DFT results

With PBEsol, we obtain for O substituting for F (4-fold site) in SrCdF4 in R-3m (1 in 16) a computed widest gap near the Fermi level of 3.308 eV and a computed gap between filled and empty levels of 0.000 eV.
Experiment gives undoped Li2MnO3 (C2/m) an optical gap of 2.03 eV (roughly, at an unstated temperature, from the optical absorption edge). With PBE0, we obtain for P substituting for O (site 2 of 2) in layered Li2MnO3 in C2/m (1 in 18) a computed widest gap near the Fermi level of 2.430 eV, a computed gap between filled and empty levels of 2.430 eV, a net spin moment of the cell of 1 μB and a largest spin moment on one atom of 3.069 μB.
Calculations on I substituting for Se in W2S3Se in Pmn21 (1 in 4) with PBE0 yield a computed widest gap near the Fermi level of 0.814 eV, a computed gap between filled and empty levels of 0.000 eV and a largest spin moment on one atom of 0.260 μB.
Calculations on the point defect Cu$_{\mathrm{i}}^{×}$ in monoclinic HfGeZrTiO$_8$ in #5 (24-atom simulation cell) with AM05 yield a computed widest gap near the Fermi level of 1.593 eV and a computed gap between filled and empty levels of 0.000 eV.
As measured, undoped Be2KBO3F2 (R32) has an optical gap of 8.45 eV (UV absorption edge). Calculations on substitutional zinc on the boron site in Be2KBO3F2 in R32 (1 in 4) with PBEsol yield a computed widest gap near the Fermi level of 5.174 eV and a computed gap between filled and empty levels of 0.356 eV.
With PBE, we obtain for the point defect V$_{\mathrm{N}}^{×}$ (site 4 of 4) in monoclinic Ge$_3$Si$_3$N$_8$ in #5 (28-atom simulation cell) a computed widest gap near the Fermi level of 1.160 eV and a computed gap between filled and empty levels of 0.000 eV.
Calculations on the point defect S$_{\mathrm{As}}$ (next to 4 Al) in monoclinic Al$_4$GaInAs$_6$ in #3 (substituted fraction x = 1/12) with LDA yield a computed widest gap near the Fermi level of 0.787 eV and a computed gap between filled and empty levels of 0.000 eV.
With r2SCAN+D3(BJ), we obtain for In2SeS in R3m a computed widest gap near the Fermi level of 1.010 eV and a computed gap between filled and empty levels of 1.010 eV.